## ZrW2Mo5 [I4/mmm], on the lattice of TaW2Mo5
optB88-vdW results
DOS within ~0.2 eV of EF: 0.540 states/eV per atom

## HfRh₂Zn intermetallic [No. 123]
r2SCAN results
out-of-plane (c-axis) ρλ product: 32.59 10⁻¹⁶ Ω m²

## NbBiO5 [P4/n]
LDA results
remark: doubtful: it includes the strain energy of another functional's geometry
E_f: -1.88 eV/atom

## Bi₃Mg₂SbSi₂ [No. 5]
r2SCAN results
vt (polycrystal): 1.848 km s⁻¹
Debye temperature derived from elastic moduli: 193.0 K

## Hf₂ZrTiN₄ (hafnium zirconium titanium nitride) [No. 47]
TPSS results
remark: doubtful: it includes the strain energy of another functional's geometry
E_f: -1.83 eV/atom

## Lu₃YO₆ (lutetium yttrium oxide) [No. 156]
PET-OMat-S (machine-learned potential) results
average κL at 300 K: 2.880 W/mK
κL (⊥ c, 300 K): 3.099 W/mK
lattice thermal conductivity κL along c at 300 K: 2.443 W/mK
average κL at 300 K (isotopically pure): 2.881 W/mK

## TiPtAl intermetallic [No. 194], [11-20] axis strained uniaxially by -1.2%
r2SCAN results
average lateral strain: 0.405 %

## Al₃AsP₂ [No. 119], under biaxial strain of +2% in the (001) plane
r2SCAN results
cell volume per atom: 21.7 Å3/atom

## AlB2-type B₂Sc, under biaxial strain of -1.6% in the (0001) plane
HSE12s results
calculated electronic band gap: 0.00 eV
observed: unstrained B2Sc (P6/mmm): band gap 0 eV (a metal, no gap)

## Cl₂IPZn₃ [No. 6]
DD-RSH-CAM results
calculated electronic band gap: 3.65 eV

## MoN (molybdenum nitride) [No. 194], under biaxial strain of -2.4% in the (10-10) plane
HSE06 results
cell volume per atom: 9.5 Å3/atom
observed: unstrained MoN (P63mc): volume 10.01 Å³/atom (diffraction)

## Ge₄SiSn [No. 44]
PBEsol results
remark: without LO-TO splitting
ω_max(Γ): 360 1/cm

## LaAsO4 [I41/a]
PET-OMAD-S (machine-learned potential) results
cell volume per atom: 13.6 Å3/atom

## NbPt₂Ge₃ (niobium platinum germanide) [No. 6]
r2SCAN results
remark: doubtful: two programs disagree under PBEsol
cell length a: 4.926 Å
unit-cell edge length c: 6.163 Å

## NbZn₂Ga intermetallic [No. 123], uniaxially strained by -2.25% along [100], zero transverse strain
LDA results
DOS within ~0.2 eV of EF: 0.214 states/eV per atom
avg. Fermi velocity vF: 7.415 10⁵ m/s

## TiMoC (titanium molybdenum carbide) [No. 166]
HISS results
DOS within ~0.2 eV of EF: 0.573 states/eV per atom